Compound	Symmetry	Case	Method	Remark	Result	measured
TaNbCN	R-3m	R-3m order with 38% unlike pairs	DFT (PBEsol)	-	ΔE<sub>f</sub> -0.95 eV atom⁻¹	-
1T-PtSe<sub>2</sub>	P-3m1, no. 164	-	DFT-LDA	doubtful: it relaxed to a cell whose proportions differ from the given one's by over 8%	mean atomic volume 19.8 A^3/atom	volume 20.18 Å³/atom (diffraction)
In3AlB2P6	Cm	-	PBE+D3(BJ)	-	m<sub>h</sub>* (harmonic average over directions) 0.218 m0	-
Pt4GeSi3	Pm	-0.5% biaxial strain in the (010) plane	DFT (PBEsol)	-	theoretical band gap 0.00 eV	-
rhombohedral Sc<sub>2</sub>CS	R3m, no. 160	-	PET-MAD-S 1.6 (machine-learned potential)	-	incompressibility 79 GPa	-
orthorhombic MgCoO<sub>2</sub>	Pmn2<sub>1</sub>, no. 31	-	rigid-ion Morse (force field)	not the ground state	shear modulus (VRH average) 31.43 GPa; Hill Young's modulus E<sub>H</sub> 86.55 GPa	-
rhombohedral SrCu<sub>4</sub>As<sub>2</sub>	R-3m, no. 166	-2% (0001) biaxial strain	DFT (PBEsol)	-	mean density of states in a window of roughly ±0.2 eV centred on E<sub>F</sub> 0.278 states/eV per atom; total energy per atom referenced to zero strain 9.812 meV atom⁻¹; mean biaxial stress (tension positive) -4.687 GPa	-
orthorhombic HFeSe<sub>2</sub>	Pnnm, no. 58	+1.6% (001) biaxial strain	DFT (PBEsol)	-	distance from selenium to the furthest atom in its first coordination sphere 1.714 angstrom; strain along the (001) plane normal -1.060 %	-
tetragonal Ba<sub>2</sub>NbZrO<sub>6</sub>	P4/mmm, no. 123	sheared by +2.25% between the [110] and [001] axes	PET-MAD-S 1.6 (machine-learned potential)	-	total energy per atom referenced to zero strain 2.016 meV atom⁻¹; shear stress 1.984 GPa	-
monoclinic CrPd<sub>3</sub>Co<sub>2</sub>O<sub>6</sub>	C2/m, no. 12	+0.75% (001) biaxial strain	DFT (PBEsol)	-	mean density of states in a window of roughly ±0.4 eV centred on E<sub>F</sub> 0.366 states/eV per atom; spin polarization P close to the Fermi level 16.43 %; largest on-site spin moment 2.176 μB; total energy per atom referenced to zero strain 1.220 meV atom⁻¹; mean biaxial stress (tension positive) 2.457 GPa	-
monoclinic LiZn<sub>2</sub>O<sub>3</sub>	C2/c, no. 15	-	MACE-MPA-0 (machine-learned potential)	-	mean atomic volume 9.6 A^3/atom	-
orthorhombic HfMoN<sub>2</sub>	Pmmn, no. 59	-	MACE-MPA-0 (machine-learned potential)	-	ΔE<sub>f</sub> -0.93 eV atom⁻¹	-